First-principles data

r²SCAN+rVV10 predicts that orthorhombic CsBeF3 (#62) has a V/N of 17.5 Å³ per atom. As measured, it has a volume of 18.54 Å³/atom (diffraction).